Ir2Si (Pnma): theory against experiment

Density. In the lab it is 17.066 g/cm³ (X-ray). Calculations give 17.12 g/cm³ with GGA-PBEsol, 17.38 g/cm³ with LDA and 16.98 g/cm³ with r²SCAN.

Thermal expansion at 300 K. Experiment gives 9.37 10⁻⁶/K (powder, 298 to 1373 K, high-temperature X-ray diffraction). Calculations give 7 10⁻⁶/K with r²SCAN.